Computed values

With mBJ, we obtain for Zn2SSe (P3m1) a calculated VBM–CBM gap of 3.08 eV.

With WC, we obtain for hexagonal diamond silicon (P6₃/mmc, No. 194) a calculated VBM–CBM gap of 0.35 eV. Experimentally, Si (P63/mmc) has a band gap of 1.2 eV (4-layer polytype, optical transmission).

Calculations on cubic boron nitride (-0.5% biaxial strain in the (111) plane) with GGA-PBEsol yield a calculated VBM–CBM gap of 4.35 eV. Measurements on unstrained BN (β, F-43m) find a band gap of 6.27 eV (indirect).

Calculations on wurtzite AlN (P63mc) (at 1.5 GPa) with HSE06+D3(BJ) yield a calculated VBM–CBM gap of 5.61 eV. Experimentally, AlN (P63mc) at ambient pressure has a band gap of 6.1 eV.

With LAK, we obtain for quartz (silica) (P3₁21, No. 152) (at 2 GPa) a calculated VBM–CBM gap of 6.76 eV. When SiO2 (quartz, P3121) at ambient pressure is measured, the band gap is 9.0 eV (approximate).

With GGA-PBE, we obtain for Pt₅Y (P6/mmm, No. 191) (on the lattice of YCu5) a calculated VBM–CBM gap of 0.00 eV.

With LDA, we obtain for TiNbMoAl5 (P4/mmm) a calculated VBM–CBM gap of 0.00 eV.

Calculations on GaAl2N3 (P3m1) (-1% biaxial strain in the (0001) plane) with GW (G0W0 from PBE) yield a calculated VBM–CBM gap of 4.17 eV. In experiments on GaAl2N3 (alloy, P63mc), the band gap is 4.87 eV (film, optical transmittance and reflectance).

With r²SCAN, we obtain for WMoSi (R3m) a calculated VBM–CBM gap of 0.00 eV.

Calculations on zinc-blende Si₀.₅Ge₀.₅ with GW (G0W0 from PBE) yield a calculated VBM–CBM gap of 1.03 eV. In experiments on Si0.5Ge0.5 (alloy, amorphous), the optical gap is 1.45 eV (film, hydrogenated a-Si,Ge:H, about 50 at.% Ge, glow discharge, Tauc plot).

With GW (G0W0 from PBE), we obtain for Li₃Sb (lithium antimonide) (Fm3̄m, No. 225) (+1.6% uniaxial strain along [110]) a calculated VBM–CBM gap of 1.30 eV. When unstrained Li3Sb (β, Fm-3m) is measured, the band gap is 1.25 eV.

With HSE06@PBE, we obtain for In₃P₂As (I4̄m2, No. 119) a calculated VBM–CBM gap of 0.93 eV.